Computed values

Compound & Space group & Case & Functional & Result & measured \\
\hline
orthorhombic Al$_{6}$Mn & - & - & DFT-PBE & unit cell dimension a 7.525 Å; b-axis lattice constant 6.454 Å; length of lattice vector c 8.845 Å; D$_{calc}$ 3.353 g cm⁻³; mean nearest-neighbor separation 2.503 Å; shortest Al nearest-neighbour distance 2.431 Å & a = 7.552, b = 6.498, c = 8.87 Å (on the paper's own axes), density = 3.3065 g/cm³ (single crystal, contains slight Zn, Zn0.03Mn0.96Al6, X-ray density) \\
Ge$_{3}$C$_{2}$ & Imm2, #44 & under an applied pressure of 16 GPa & optB86b-vdW & D(E) averaged from about 0.2 eV below to about 0.2 eV above E$_{F}$ 0.124 states/eV per atom & - \\